Simulation summary

We ran r²SCAN+U+rVV10 on BiCrO3 (Pnma) and found that its highest magnetic moment on any atom is 2.40 Bohr magnetons, its spontaneous magnetization is 0.00 T and its energetic preference for ferromagnetism over the lowest-lying alternative ordering is -33 meV per magnetic atom. As measured, BiCrO3 (C2/c) has a saturation moment per atom of 0.01 μB (in a saturating field, approximate weak net moment of antiferromagnet, below 120 K). As measured, BiCrO3 (C2/c) has an ordered moment of 2.55 μB (for Cr, by neutron diffraction). We ran RPBE on the (201̄) facet of Pd₅S₂ (C2/c) (remark: perhaps lowered by a distortion) and found that its surface formation energy is 0.37 J m-2. We ran r2SCAN meta-GGA on ordered Mg₀.₂₅Cd₀.₇₅Se (P4̄3m) and found that its bulk modulus K is 51 GPa. We ran r2SCAN meta-GGA on C15 YFe₂ and found that its net spin moment is 1.23 μB per atom. In experiments on YFe2 (Fd-3m), the saturation moment per atom is 0.97 μB.